First-principles data

formula  space group  system  method  remark  result  lab value
Al2In4P3As3  P3m1  -  SevenNet-l3i5 (machine-learned potential)  -  K0 59 GPa  -
Ca4AsI5  I4/mmm  -  vdW-DF-C09  -  mh* (harmonic average over directions) 0.685 m0  -
Ni6FeMn  P4/mmm  +0.8% uniaxial strain along [001]  MEAM (force field)  -  strain energy 0.363 meV per atom; uniaxial stress σ (positive in tension) 1.297 GPa  -
NiPt2Co  Cm  -1.5% uniaxial strain along [100]  PET-OMat-S (machine-learned potential)  -  strain energy 2.338 meV per atom; uniaxial stress σ (positive in tension) -3.786 GPa  -
ReMoO6  P4/nmm  -  DFT (PBEsol)  -  total energy with respect to the P4212-ordered phase -11.40 meV per atom  -
ScGe2SbTe5  P3m1  -  r2SCAN+rVV10  -  V/N 29.0 Å³ per atom  -
La3PbVO8  Cmcm  -  PBE+U  -  a-axis lattice constant 5.917 Å; lattice parameter b 18.20 Å; length of lattice vector c 7.938 Å  a = 5.886, b = 17.938, c = 7.908 Å (293 K, diffraction, on the paper's own axes)
HfS2  -  2D sheet  DFT (PBEsol)  -  a-axis lattice constant 3.591 Å; mean nearest-neighbour (NN) spacing 2.527 Å; vertical distance between the top and bottom atoms 2.889 Å; shortest Hf–neighbor distance in the first coordination shell 2.527 Å; first-shell Hf bond distance (max.) 2.527 Å  -
Zn5SSe2Te2  R3m  -  PET-OMAD-S (machine-learned potential)  -  formation energy from the elements -0.55 eV per atom  -
VHf3SSe7  -  2D sheet  DFT (PBEsol)  -  calculated E_gap 0.00 eV  -
Nb2TaC3  R32  +3% uniaxial strain along [0001]  PET-MAD-S 1.6 (machine-learned potential)  -  min. optical phonon freq. at Γ (imag. as negative) 127.7 cm⁻¹  -
Pt3V2SSe9  P3m1  -  optB88-vdW  doubtful: it includes the strain energy of another functional's geometry  formation energy from the elements -0.43 eV per atom  -
Mn2YGeC  Cmcm  no spin  optB86b-vdW  -  calculated E_gap 0.00 eV  -
ZnMo3Ta3Ge  R3  -  PET-OMAD-S (machine-learned potential)  -  V/N 15.7 Å³ per atom  -
zinc-blende GaAs  F-43m  -  DFT (PBE)  -  Hill shear modulus 39.58 GPa; E_Hill 97.91 GPa; elastic modulus C11 99.33 GPa; elastic modulus C12 43.35 GPa; elastic modulus C44 49.93 GPa; ν (Hill average) 0.237  shear modulus 46.6 GPa, Young's modulus 116 GPa, C11 118.8 GPa (single crystal, 298 K, adiabatic), C12 53.2 GPa (zincblende, single crystal, pure), C44 59.9 GPa (zincblende, 300 K), Poisson's ratio 0.29 (sphalerite)
Mn3TeO6  R-3  -0.75% biaxial strain in the (11-20) plane  DFT (PBEsol)  not the ground state  V/N 11.9 Å³ per atom  unstrained Mn3TeO6 (R-3): volume 12.11 Å³/atom (293 K, diffraction)
Mn4SeTe3  P4mm  -  DFT (PBE)  -  magnetic moment 0.00 μB per atom  -
HSe  P4_12_12  -  r2SCAN+D3(BJ)  -  mh* (harmonic average over directions) 1.673 m0; Hill shear modulus 5.27 GPa; E_Hill 13.67 GPa; elastic modulus C11 15.67 GPa; elastic modulus C12 9.09 GPa  -
Tl3AsS3  R3m  at 1.5 GPa  WC  -  average electron effective mass 0.25 m0  -
α-Li3N  -  +1% biaxial strain in the (0001) plane  AM05  -  average electron effective mass 0.28 m0  -
In6TeS5  -  2D sheet, -1.5% uniaxial strain along a shortest lattice vector  HSE06@PBE  doubtful  electron affinity χ 4.02 eV  -
In3La  Pm-3m  -  DFT (PBE)  -  min. optical phonon freq. at Γ (imag. as negative) 69.48 cm⁻¹  -
Al2BiLaO6  I-42m  -  DFT (PBEsol)  -  average electron effective mass 0.29 m0  -
antiperovskite AlTi3N  -  +3% uniaxial strain along [110], other dimensions held  AM05  -  calculated E_gap 0.00 eV  -
WTaS4  -  2D sheet, +3% biaxial strain in its plane  DFT (PBE)  -  mean nearest-neighbour (NN) spacing 2.458 Å; vertical distance between the top and bottom atoms 3.075 Å; shortest Ta–neighbor distance in the first coordination shell 2.483 Å; first-shell Ta bond distance (max.) 2.510 Å  -
MnKP  P4/nmm  at 4 GPa  DFT (PBE)  not the ground state  V/N 19.1 Å³ per atom  MnKP (P4/nmm) at ambient pressure: volume 22.77 Å³/atom (diffraction)
NbWS3Se  P3m1  -  DFT (PBE)  doubtful: it includes the strain energy of another functional's geometry  formation energy from the elements -0.87 eV per atom  -
V2CuAgO4  Cm  -  PBE+U  -  calculated k-mesh bandgap (can be wider than the actual bandgap, values under 0.1 eV given as 0) 1.00 eV  -
Sn4Se3S  Pm-3m  on the lattice of Pb4Se3S  MACE-MPA-0 (machine-learned potential)  -  K0 33 GPa  -
PtVSe4  C2/m  +2.4% biaxial strain in the (100) plane  vdW-DF-cx  -  magnetic moment 0.22 μB per atom  -
NiK2As2  Cmcm  -1.2% biaxial strain in the (100) plane  DFT-LDA  -  V/N 24.0 Å³ per atom  unstrained NiK2As2 (Cmcm): volume 26.32 Å³/atom (diffraction)
NbTaK2O6  Pm  -1.5% biaxial strain in the (001) plane  HSE06@PBE  -  calculated Eg^dir 4.398 eV  -